First-principles data

hcp Cu [P63/mmc], +1% uniaxial strain along [11-20] by GFN1-xTB (tight binding) => average volume per atom 14 Å³/atom [measured: unstrained Cu (Fm-3m): volume = 11.49 Å³/atom (180 K, diffraction)]